Computed values

compound  space group  case  expt.  method  volume [Å³/atom]
In2GaAlS6  P-6m2  -  -  PBE+D3  21.2
B7N4P3  R3m  (0001) in-plane biaxial strain of -1.5%  -  GFN1-xTB (tight binding)  8.2
MgZn2S2Se  P3m1  -  -  SevenNet-l3i5 (machine-learned potential)  22.3
CoAuNi2Si4  Pm  -2% biaxial strain in the (001) plane  -  GGA-PBEsol  12.6
Pt2NiCd  C2/m  -  -  GGA-PBE  15.4
Na3PS4  I-43m  -  Na3PS4 (P-421c): volume = 21.44 Å³/atom (300 K, diffraction)  optB88-vdW  21.2
InGaZnO4  R3m  -  -  PET-OMat-S (machine-learned potential)  12.2
Ag2S  Cmcm  [100] axis strained uniaxially by +3%  unstrained Ag2S (P21/c): volume = 17.97 Å³/atom (diffraction)  GGA-PBEsol  19.1
ordered Na0.5Li0.5BiF6  R-3m  -  -  PET-MAD-S 1.6 (machine-learned potential)  17.7
CaMn4O8  R-3m  (0001) in-plane biaxial strain of +0.5%  -  GGA-PBEsol  11.7
Sm2Co5B2C2  Pbam  -  -  GGA-PBE  11.2
AgIn5Se8  F-43m  -  AgIn5Se8 (P-42m): volume = 27.86 Å³/atom (diffraction)  r²SCAN  26.6
SnWSe4  P2/m  under an applied pressure of 2 GPa  -  rev-vdW-DF2  22.8
ordered In0.5Ga0.5Bi  P4/mmm  (001) in-plane biaxial strain of +1.5%  -  LDA  26.5
WS2  Pa-3  -  WS2 (R3m): volume = 17.74 Å³/atom (diffraction)  LDA  16.4
Fe3Ni2  Fmmm  -  -  EAM (force field)  11.3
YbGeP2  P3m1  -  -  r²SCAN  25.8
ordered Sn0.25Ge0.25Si0.5O2  Pmmm  (001) in-plane biaxial strain of +3%  -  GGA-PBEsol  9.9
Ba2ZrTiO6  P4/mmm  -  -  PET-OMat-S+D3(BJ) (machine-learned potential)  13.9
WTa2  P-3m1  -  -  GGA-PBE  17.5
BiTeCl  P6_3mc  -  -  PET-MAD-S 1.6+D3(BJ) (machine-learned potential)  32.8
Cr3Nb3C4  P-3m1  under an applied pressure of 5 GPa  -  GGA-PBEsol  11.0
Mg2CdHg3O6  R3  (0001) in-plane biaxial strain of +2%  -  GGA-PBEsol  15.4
beta-MoTe2  -  -  MoTe2 (P63/mmc): volume = 24.96 Å³/atom (diffraction)  rev-vdW-DF2  25.5
BaSe2  I4/mmm  -  BaSe2 (C2/c): volume = 33.10 Å³/atom (diffraction)  GGA-PBE  36.7
C54 TiSi2  Fddd  at 4.5 GPa  TiSi2 (Fddd) at ambient pressure: volume = 14.14 Å³/atom (diffraction)  r²SCAN  13.6
Au2CuSn3  Cm  -3% biaxial strain in the (010) plane  -  PET-OMat-S (machine-learned potential)  21.9
Fe2CoAl  P4/mmm  -  -  GGA-PBE  11.9
Pb2ZrSnO6  Pmm2  [100] axis strained uniaxially by -1.5%  -  GGA-PBE  14.6
KCuO2  Cmcm  -  volume = 17.39 Å³/atom (diffraction)  PET-MAD-S 1.6+D3(BJ) (machine-learned potential)  17.0
α-Sn2P2O7  -  (001) in-plane biaxial strain of +1.5%  unstrained Sn2P2O7 (P-1): volume = 15.19 Å³/atom (293 K, diffraction)  PET-OMat-S (machine-learned potential)  16.8
Sm2VW3  P6_3/mmc  -  -  GGA-PBE  20.1